{"compound": "CsLaS₂", "space_group": "R-3m, #166", "system": "+3% isotropic strain within the (0001) plane", "method": "r2SCAN+SOC", "calculated E_g^dir [eV]": 2.922}
{"compound": "SnCd₃Se₃Te", "space_group": "Pm, #6", "system": "constrained to the SnGe₃Se₃Te lattice", "method": "LDA", "density of electronic states g(E) within roughly 0.2 eV on either side of the Fermi level [states/eV per atom]": 0.176}
{"compound": "In4GaAs2Sb3", "space_group": "Cm", "method": "PET-OMAD-S (machine-learned potential)", "V/N [A^3/atom]": 30.7}
{"compound": "CdMnTe₂", "space_group": "R3m, #160", "method": "GGA-PBE", "remark": "not the ground state", "heat of formation [eV per atom]": -0.27}
{"compound": "Sr₂TiNbS₆", "space_group": "P4/mmm, #123", "method": "r²SCAN", "remark": "doubtful", "density of electronic states g(E) within roughly 0.2 eV on either side of the Fermi level [states/eV per atom]": 0.219}
{"compound": "ordered Sb₂Se₁.₅S₁.₅", "space_group": "Pmn2₁, #31", "method": "LDA", "electron effective mass m* [m0]": 0.48}
{"compound": "Ba₂LaNbO₆", "space_group": "C2/m, #12", "system": "-1.2% isotropic strain within the (001) plane", "method": "GGA-PBEsol", "V/N [A^3/atom]": 15.6, "experiment": "unstrained Ba2LaNbO6 (C2/m): volume 16.10 Å³/atom (diffraction)"}
{"compound": "α-BiFeO₃", "method": "PBEsol+U", "calculated E_g^dir [eV]": 2.203}
{"compound": "CdSnS₂", "space_group": "R-3m, #166", "method": "GGA-PBEsol", "V/N [A^3/atom]": 21.8}
{"compound": "ordered AuCl₀.₅Br₀.₅", "space_group": "I4₁md, #109", "system": "-2.4% isotropic strain within the (001) plane", "method": "GGA-PBE", "a [Å]": 7.144, "unit cell dimension c [Å]": 9.220, "mass per unit volume [g/cm³]": 7.189, "mean nearest-neighbor separation [Å]": 2.356, "minimum first-shell distance around Br [Å]": 2.437, "maximum distance from Br to its first-shell neighbors [Å]": 2.437}
{"compound": "PtCuAl", "space_group": "Imm2, #44", "method": "GGA-PBE", "V/N [A^3/atom]": 13.9}
{"compound": "Sc₆InN₇", "space_group": "Immm, #71", "method": "LDA", "maximum distance from Sc to its first-shell neighbors [Å]": 2.247}
{"compound": "TiMn₆Al₃As₃", "space_group": "P-6m2, #187", "method": "LDA", "remark": "doubtful: it includes the strain energy of another functional's geometry", "heat of formation [eV per atom]": -0.25}
{"compound": "YbSi", "space_group": "Cmcm, #63", "system": "+1.6% [100] uniaxial strain", "method": "GGA-PBEsol", "remark": "doubtful: two programs disagree under PBEsol", "density of electronic states g(E) within roughly 0.2 eV on either side of the Fermi level [states/eV per atom]": 0.398, "average electron speed at the Fermi level [10⁵ m/s]": 3.623, "energy difference ΔE with respect to the unstrained lattice [meV/atom]": 1.503}
{"compound": "K₂HfF₆", "space_group": "Fm-3m, #225", "method": "GGA-PBE", "calculated E_g^dir [eV]": 7.025}
{"compound": "LaBi₂FeO₆", "space_group": "R3, #146", "system": "at 15 gigapascals", "method": "r²SCAN", "max. atomic spin moment m_s [μB]": 4.054}